[DFT-PBEsol] rhombohedral IrLuF6 (space group R-3, No. 148) (remark: doubtful): directionally averaged hole effective mass (harmonic mean) = 4.274 m0
[DFT-r2SCAN] tetragonal ZrSr2Ba4O8 (space group I4/mmm, No. 139) (remark: doubtful): directionally averaged hole effective mass (harmonic mean) = 0.950 m0
[DFT-PBEsol] monoclinic HgAsOSe (space group C2, No. 5): ⟨d⟩ from the As site to its 4 NNs = 2.251 Å
[DFT-r2SCAN] tetragonal Na4H3F (space group I4/mmm, No. 139): theoretical band-gap energy = 4.61 eV
[DFT-r2SCAN] trigonal Ag3PO4 (space group P-3m1, No. 164), -0.5% uniaxial strain along [11-20]: theoretical band-gap energy = 0.45 eV
[DFT-r2SCAN] cubic ZnMgK2F6 (space group Fm-3m, No. 225): volume = 12.9 Å^3/atom
[DFT-HSE06] YCuTe2 (space group P3m1): theoretical band-gap energy = 1.28 eV; vs lab value: YCuTe2 (low-temperature trigonal, P-3m1): band gap 0.6 eV (ceramic)
[DFT-PBEsol] tetragonal CuPd2Nb (space group P4/mmm, No. 123): lowest zone-center optical phonon frequency (negative if imaginary) = 112.2 cm^-1
[G0W0+BSE] rhombohedral SnZnSc2O6 (space group R3, No. 146), +1% uniaxial strain along [0001]: n(589 nm) with excitonic effects = 2.115
[AM05] tetragonal AlPd6Y (space group P4/mmm, No. 123): volume = 15.4 Å^3/atom
[optB86b-vdW] monoclinic NiV5 (space group P2/m, No. 10), +1% biaxial strain in the (001) plane: theoretical band-gap energy = 0.00 eV
[rev-vdW-DF2] monoclinic Hf2S3Se (space group Pm, No. 6): volume = 22.8 Å^3/atom
[MACE-MPA-0 (machine-learned potential)] cubic In2Ge2O7 (space group Fd-3m, No. 227) (remark: without LO-TO splitting): top zone-centre optical mode = 741 cm^-1
[WC] Ti2VC2Si (space group P63mc): near-Fermi-level density of states (DOS, window half-width ≈ 0.4 eV) = 0.408 states/eV per atom
[r²SCAN+D3(BJ)] Ca3Sb2S4Te2 (space group R-3m), +1.5% biaxial strain in the (0001) plane: volume = 26.6 Å^3/atom
[DFT-PBEsol] orthorhombic Mo2GeSi3 (space group Amm2, No. 38): lowest zone-center optical phonon frequency (negative if imaginary) = 175.8 cm^-1
[PET-OMAD-S (machine-learned potential)] tetragonal Ti2Hf2O (space group P4/mmm, No. 123), +2% uniaxial strain along [110], other dimensions held (remark: without LO-TO splitting): top zone-centre optical mode = 470 cm^-1
[DFT-PBEsol] tetragonal TaHfScO6 (space group P42nm, No. 102), +4.5% uniaxial strain along [100]: energy relative to the unstrained structure = 10.25 meV per atom, uniaxial stress (tension positive) = 6.385 GPa
[DFT-r2SCAN] tetragonal CuAuBa2 (space group P4/mmm, No. 123): intrinsic resistivity at 300 K = 28.9 micro-ohm cm
[MACE-MPA-0 (machine-learned potential)] orthorhombic Pb2SrBaO6 (space group Imm2, No. 44): lowest zone-center optical phonon frequency (negative if imaginary) = -49.95 cm^-1
[DFT-r2SCAN] tetragonal VNaK2O8 (space group I-42m, No. 121): directionally averaged hole effective mass (harmonic mean) = 3.581 m0, highest Gamma-point phonon wavenumber of the calculated cell = 958.2 cm^-1
[mBEEF] rhombohedral HfTeH2 (space group R3m, No. 160): E_f = -0.49 eV/atom
[DFT-r2SCAN] orthorhombic B6N5Sb (space group Pmm2, No. 25): volume = 7.7 Å^3/atom
[HSE06+BSE] orthorhombic HfZnMgO4 (space group Imma, No. 74): n(589 nm) with excitonic effects = 1.971